Computed values

monoclinic Ga2O3, (100) in-plane biaxial strain of +2%; HSE06@PBE; calculated band gap: 3.86 eV; vs lab value: unstrained Ga2O3 (β, C2/m): band gap 4.8 eV (298 K)
Mo2ZrN3 (space group P-3m1), -2% biaxial strain in the (0001) plane; DFT-PBE; density of states within about 0.4 eV of the Fermi level: 0.535 states/eV per atom; energy relative to the unstrained cell: 16.01 meV/atom; mean in-plane stress, positive in tension: -12.30 GPa
ZrTaGe2 (space group Pmmm); DFT-PBEsol; volume: 17.5 Å³ per atom
ZrSiO4 (space group F-43m); DFT-r2SCAN; bulk modulus: 110 GPa; vs lab value: ZrSiO4 (zircon, I41/amd): bulk modulus 227 GPa
Rb2Te (space group Fm-3m), at the lattice parameters of K2Te; PET-OMat-S (machine-learned potential); shear modulus (Hill average): 5.68 GPa; Young's modulus (Hill average): 15.53 GPa; elastic constant C11: 27.82 GPa; elastic constant C12: 15.34 GPa; elastic constant C44: 5.33 GPa; Poisson's ratio (Hill average): 0.367
YSc2N3 (space group P-3m1); SevenNet-l3i5 (machine-learned potential); elastic constant C44: 120.3 GPa
W4VSi10 (space group I4/mmm); DFT-PBE; volume: 13.5 Å³ per atom
rock salt BaS (space group Fm-3m), at 1 GPa; PBEsol0; calculated smallest direct gap: 4.023 eV; vs lab value: BaS (NaCl type, Fm-3m) at ambient pressure: smallest direct gap 3.94 eV (single crystal, 2 K, direct gap at X point)
NbHfAl4C5 (space group R3m); revTPSS; density of states within about 0.4 eV of the Fermi level: 0.199 states/eV per atom
TaSi2C3 (space group P3m1), (0001) in-plane biaxial strain of -1%; DFT-PBEsol; calculated band gap: 0.00 eV
Si2C3 (space group I-4m2); GFN1-xTB (tight binding); electron effective mass: 0.54 electron masses
VTaLi2O6 (space group P4/m); DFT-PBE; density: 5.307 g/cm³; mean distance to the nearest neighbour: 1.988 Å; lattice constant a: 5.264 Å; lattice constant c: 3.859 Å; mean distance from the V site to its 6 nearest neighbours: 1.896 Å
BeCo (space group Pm-3m); MACE-MPA-0 (machine-learned potential); volume: 8.7 Å³ per atom; vs lab value: volume 8.85 Å³/atom (diffraction)
SnGeO4, sheet, +1.6% uniaxial strain along a shortest lattice vector, other dimensions held; DFT-PBEsol; energy relative to the unstrained cell: 2.814 meV/atom; uniaxial stress, positive in tension: 2.238 N/m
Ga6WTi (space group C2/m); DFT (LDA); density of states within about 0.2 eV of the Fermi level: 0.291 states/eV per atom
chalcopyrite In0.5Ga0.5P, (001) in-plane biaxial strain of -1.5%; DFT-PBEsol; calculated smallest direct gap: 1.163 eV; vs lab value: unstrained In0.5Ga0.5P (alloy, F-43m): band gap 1.9 eV (295 K)